DFT results

According to HSE06+BSE, tetragonal CClN in I4mm has an exciton binding energy (lowest direct state) of 3.837 eV, an energy of the first bright exciton of 4.282 eV and a BSE refractive index at 589 nm of 1.637.
At the HSE06 hybrid DFT level, orthorhombic MoNbTi$_{2}$S$_{8}$ in Pmm2 shows a calculated VBM–CBM gap of 0.00 eV.
At the HSE12s level, orthorhombic Au$_{2}$SrGeS$_{2}$Se$_{2}$ in P2$_{1}$2$_{1}$2 (P21212 configuration, 46% heteroatomic pairs) (remark: doubtful: the cells may differ in a second way, such as a distortion that only some of them made, so their differences needn't come from the stated change) shows a calculated VBM–CBM gap of 2.46 eV.
According to r²SCANh, SrSbS4 in P-1 (-1.5% biaxial strain in the (001) plane) has a calculated E$_{g}$ (direct) of 1.839 eV.
According to MEAM (force field), Ni in Fm-3m (+1.5% uniaxial strain along [111], other dimensions held) has an E$_{strained}$ − E$_{unstrained}$ of 2.688 meV per atom and a longitudinal stress in uniaxial tension (+) or compression (−) of 5.167 GPa.
According to PBEsol+DMFT, Li2MnSnSe4 in I-4, no. 82 (biaxially strained by +1.5% in the (110) plane) has a largest persistent d-electron local moment in the paramagnet of 4.799 μ_B and a largest equal-time local magnetic moment of any d shell of 4.820 μ_B.
At the DFT-LDA level, Au in Fm-3m (-0.75% biaxial strain in the (111) plane) shows a DOS within ~0.2 eV of E$_{F}$ of 0.278 states/eV per atom, a mean Fermi speed of 13.52 10⁵ m/s and an average in-plane stress (σ$_{xx}$ + σ$_{yy}$)/2 (tensile > 0) of -1.468 GPa.
At the HSE06 hybrid DFT level, monoclinic ZnCd$_{2}$Pb$_{2}$Se$_{5}$ in Cm shows a volume of 30.9 Å^3/atom.
According to r2SCAN meta-GGA, trigonal CrTa$_{2}$Ba$_{3}$O$_{9}$ in P$\bar{3}$m1 (uniaxially strained by -1% along [0001]) has a DOS within ~0.4 eV of E$_{F}$ of 0.140 states/eV per atom, a spin polarization near the Fermi level of -67.11 %, a largest local spin magnetic moment μ$_{spin}$ of 2.313 μ_B, an E$_{strained}$ − E$_{unstrained}$ of 1.092 meV per atom and a longitudinal stress in uniaxial tension (+) or compression (−) of -2.675 GPa.
At the HSE06 hybrid DFT level, Ru4Ag2CuNi5 in Cm (Cm order with 33% unlike pairs) shows a calculated VBM–CBM gap of 0.00 eV.
According to GGA-PBEsol, orthorhombic NiTa$_{2}$VSi$_{4}$ in Pmm2 (at 3 gigapascals) has a calculated VBM–CBM gap of 0.00 eV.
According to HSE06+D3(BJ), trigonal PtHf$_{2}$S$_{4}$Te$_{2}$ in P3m1 (in the Hf$_{2}$ZrS$_{4}$Te$_{2}$ lattice) has a calculated VBM–CBM gap of 0.00 eV.
At the r²SCAN+D4+SOC level, monoclinic ordered Ag$_{4}$Al$_{1.5}$Ga$_{1.5}$ in Pm (Pm configuration, 42% heteroatomic pairs) (remark: doubtful: it includes the strain energy of another functional's geometry) shows a total energy with respect to the Pm configuration with 67% unlike-atom pairs of -2.626 meV per atom.
Measurements on unstrained NaBiTi2O6 (alloy, R3c) find a band gap of 3.26 eV (diffuse reflectance). At the DFT-LDA level, NaBiTi2O6 in R3 (-2.4% biaxial strain in the (0001) plane) shows a calculated VBM–CBM gap of 2.53 eV.
At the r²SCAN+rVV10 level, monoclinic Si$_{2}$H$_{2}$Cl$_{4}$ in P2$_{1}$/c (uniaxially strained by +0.5% along [001]) (remark: doubtful) shows an electron band mass of 1.84 mₑ.
According to GGA-PBEsol, monoclinic VP$_{4}$ in C2/c (+1.5% biaxial (100) strain at constant perpendicular cell length) has a calculated VBM–CBM gap of 0.00 eV.
At the GGA-PBEsol level, UPb in Pm-3m (remark: without LO-TO splitting) shows a top zone-centre optical mode of 104 cm⁻¹.
According to PET-OMat-S (machine-learned potential), monoclinic AlGa$_{2}$In$_{3}$P$_{6}$ in Pm has a formation energy per atom of -0.35 eV per atom.
According to PET-OMat-S (machine-learned potential), tetragonal Pd$_{3}$ScMg$_{2}$ in P4/mmm has a minimum optical phonon frequency ω$_{min}$ at the Γ point (imaginary modes negative) of 84.72 cm⁻¹.
According to GFN1-xTB (tight binding), InGa2AlP4 in P-42m has a volume of 22.8 Å^3/atom.
According to GGA-PBEsol, D019 Ir$_{3}$Mo (-1.5% biaxial (0001) strain at constant perpendicular cell length) (remark: doubtful: the average over energy may be far from the value at the Fermi level itself, and can even change the other way) has a DOS within ~0.2 eV of E$_{F}$ of 0.555 states/eV per atom.
At the r²SCAN+D3(BJ) level, trigonal TaSnTiS$_{6}$ in P3m1 (uniaxially strained by +1% along [11$\bar{2}$0]) shows a cell parameter a of 3.484 Å, a cell parameter along the c axis of 17.53 Å, a density of 4.838 g/cm³, an average nearest-neighbour interatomic distance of 2.479 Å, a shortest Ti–X distance (X in the first shell) of 2.431 Å and a longest Ti–neighbour distance in the first coordination sphere of 2.445 Å.
According to r2SCAN meta-GGA, cubic Ni$_{6}$NAsBi$_{2}$ in Fm$\bar{3}$m has a formation energy per atom of 0.08 eV per atom.
According to PBEsol+D3(BJ), CdSnS in P3m1 (+2.4% biaxial strain in the (0001) plane) has a DOS within ~0.2 eV of E$_{F}$ of 0.319 states/eV per atom and a mean Fermi speed of 6.587 10⁵ m/s.